Crystal & Space group & Method & Volume [Å³/atom] & expt. \\
\hline
C40 tantalum disilicide & - & MACE-MPA-0 (machine-learned potential) & 14.5 & volume = 14.47 Å³/atom (diffraction) \\
trigonal Zn$_6$SeS$_2$Te$_3$ & P31m & DFT-PBE & 25.3 & - \\